Calculated properties

PBEsol gives As4BaMg4Sr (C2/m) an energy of formation of -0.95 eV per atom. revTPSS predicts that γ′-Ni3Al (Pm-3m) (+2% uniaxial strain along [001]) has a density of states within about 0.2 eV of the Fermi level of 0.726 states/eV per atom, a mean Fermi velocity of 2.685 10⁵ m/s, a spin polarisation near the Fermi level of -55.41 % and a largest spin moment on one atom of 0.294 μB. Experimentally, unstrained Ni3Al (cubic Cu3Au type (L1_2), Pm-3m) has an ordered moment of 0.075 μB (for Ni, magnetisation). HSE06 predicts that CdGa2O4 (Imma) has an energy of formation of -1.60 eV per atom. In the lab, CdGa2O4 (Fd-3m) shows a formation enthalpy of -1356 kJ/mol (298 K, Kubaschewski's thermochemical tables). r2SCAN gives 2H-ScCuO2 (P63/mmc) (-2% uniaxial strain along [1-100]) a volume of 12.6 Å³ per atom. When unstrained ScCuO2 (P63/mmc) is measured, the volume is 12.74 Å³/atom (290 K, diffraction). r2SCAN predicts that BiBr3Cl3Li2Rb (P1) ((100) in-plane biaxial strain of -0.5%) has a lowest optical phonon at the zone centre (negative if imaginary) of 38.24 cm⁻¹, a mean electronic relative permittivity of 2.939 and a long-wavelength refractive index (mean over directions) of 1.714. HISS predicts that Hf3Se4Te2 (C2/m) has a theoretical band gap of 0.74 eV. r²SCAN+D3(BJ) predicts that ZrTiS6 (Pm) (+1.8% shear strain between [010] and [001]) has an energy relative to the unstrained cell of 0.418 meV/atom and a shear stress of 0.376 GPa. PBEsol gives AgPSe (Pnma) a density of states within about 0.4 eV of the Fermi level of 0.162 states/eV per atom, a shear modulus (Hill average) of 16.49 GPa, a Young's modulus (Hill average) of 45.23 GPa, a Poisson's ratio (Hill average) of 0.371, a longitudinal speed of sound in a polycrystal of 3.831 km/s and a transverse speed of sound in a polycrystal of 1.734 km/s.